DFT results

Formula, Space group, Case, Functional, Remark, Mean atomic volume [A^3/atom], observed
rock salt VN, No. 225, -, PBEsol, -, 9, "volume = 8.82 Å³/atom (293 K, diffraction)"
trigonal ordered Hg0.5Zn0.5Se, No. 156, -, optB88-vdW, -, 26, -
TiPt3SSe7, Pm, -, r2SCAN+D3(BJ)-ATM, doubtful: it relaxed to a cell whose proportions differ from the given one's by over 8%, 22, -
tetragonal ordered Mg0.5Cd0.5PbO2, No. 107, ε_biax = +1.6% in the (001) plane, rVV10, -, 19, -
orthorhombic Ba2SrTi3O9, No. 38, -, rigid-ion Morse (force field), doubtful, 13, -
hexagonal MoReS4, No. 187, -, PBE+D3(BJ), -, 17, -
trigonal Zn3Se2Te, No. 164, -, r2SCAN, -, 20, -
CSi3, R3m, -, PBEsol, -, 14, -